FeNi3 (Fmmm)
functional: DFT (r2SCAN)
volume: 10.8 Å³/atom
experimental value: FeNi3 (Pm-3m): volume = 11.14 Å³/atom (diffraction)

cesium vanadium fluoride Cs₂VF₆ (Fm3̄m), antimony-on-vanadium substitution (Sb_V), 1 out of 4
functional: r²SCAN+rVV10
remark: doubtful: the run may have ended in a false, metastable or unconverged electronic or spin state
largest spin moment on one atom: 1.116 μB

ScFe4P2 (P42/mnm), Cu substituting for Fe, 1 in 16
functional: hybrid DFT (HSE06)
density of states within about 0.4 eV of the Fermi level: 0.276 states/eV per atom
spin polarisation near the Fermi level: -42.91 %
net spin moment of the cell: 40.48 μB
largest spin moment on one atom: 2.973 μB

NbIr₈ intermetallic (I4/mmm), (110) surface, thickness t = 11.6 Å
functional: hybrid DFT (HSE06)
theoretical band gap: 0.00 eV

Ca₄Ir₄O₁₃S (C2), dopants far apart
functional: r²SCAN+D3(BJ)+SOC
density of states within about 0.4 eV of the Fermi level: 0.611 states/eV per atom

ordered Cd₀.₄Hg₀.₆Se₀.₄Te₀.₅S₀.₁ (Pm)
functional: DFT (r2SCAN)
theoretical band gap: 0.00 eV

BaMnP₂S₈ (P3̄)
functional: r²SCAN+rVV10
electron effective mass: 1.41 m_e

I₂O₈U (P2₁/c)
functional: DFT (PBEsol)
lattice constant a: 4.162 Å
lattice constant b: 16.08 Å
lattice constant c: 5.753 Å

Ba4N2F (R-3m), As substituting for N, 1 in 8
functional: DFT (LDA)
remark: doubtful: it includes the strain energy of another functional's geometry
substitution energy: 1.09 eV

indium manganese zirconium sulfide In₂MnZr₂S₆ (C2/m)
functional: hybrid DFT (HSE06)
remark: not the ground state
theoretical widest gap near the Fermi level: 1.113 eV
theoretical gap between filled and empty levels: 1.113 eV
largest spin moment on one atom: 4.548 μB

α′-Ag3In (Pm-3m), Ru substituting for Ag, 1 in 24
functional: r²SCAN+D3(BJ)
density of states within about 0.4 eV of the Fermi level: 0.346 states/eV per atom

strontium lanthanum selenide SrLa₄Se₅ (I4/mmm), (110) surface, thickness t = 12.1 Å
functional: DFT (PBEsol)
work function: 2.45 eV

RuRhCoAl intermetallic (P3m1), (112̄0) surface, thickness t = 6.8 Å
functional: DFT (PBEsol)
density of states within about 0.2 eV of the Fermi level: 1.155 states/eV per atom
spin polarisation near the Fermi level: -21.14 %
largest spin moment on one atom: 1.891 μB

TaNb2W2Mo (Amm2), (010) surface, 4.5 Å film
functional: DFT (r2SCAN)
work function: 4.55 eV

Cu₂LaO₄S₂Sb₂ (Fmmm)
functional: DFT (r2SCAN)
density of states within about 0.4 eV of the Fermi level: 0.352 states/eV per atom

As₃Ga₅NP (Cm), neutral gallium monovacancy (V_Ga) (site 2 of 5), pure-element reservoirs, 30-atom supercell
functional: MS1
remark: doubtful: it includes the strain energy of another functional's geometry
formation energy: 3.53 eV

hafnium iridium gallium germanide Hf₃Ir₃GaGe₂ (P6̄2m), (101̄0) surface, thickness t = 22.5 Å
functional: hybrid DFT (HSE06)
theoretical band gap: 0.00 eV

TiAg₃Zn₁₂ intermetallic (P4/mmm), neutral antisite titanium on the zinc sublattice (Ti_Zn) (site 5 of 5), pure-element reservoirs, 32-atom supercell
functional: DFT (r2SCAN)
formation energy: 0.22 eV

Ta₄RhCo intermetallic (P4/mcc), aluminum-on-cobalt substitution (Al_Co), 1 out of 4
functional: DFT (PBEsol)
substitution energy: 0.97 eV

At₂Bi₃LiO₄ (Amm2), (110) surface, thickness t = 5.9 Å
functional: hybrid DFT (HSE06)
theoretical smallest direct gap: 2.162 eV

N₂Si (Pa3̄), (001) surface, thickness t = 8.9 Å
functional: hybrid DFT (HSE06)
surface energy: 2.48 J/m2

Ba₃MnO₉Sb₂ (P3̄m1)
functional: SCAN+rVV10
density of states within about 0.4 eV of the Fermi level: 0.101 states/eV per atom
spin polarisation near the Fermi level: 81.10 %
largest spin moment on one atom: 4.362 μB
experimental value: Ba3MnO9Sb2 (C2/c): ordered moment = 4.08 μB (for Mn, 2.3 K, powder neutron diffraction)

sodium lithium zinc selenide NaLiZnSe₂ (C2/m), (010) surface, thickness t = 6.1 Å
functional: HSE12+SOC
electron affinity: 3.00 eV

AsScTeY (R3m), (112̄0) surface, thickness t = 10.0 Å
functional: hybrid DFT (HSE06)
work function: 3.36 eV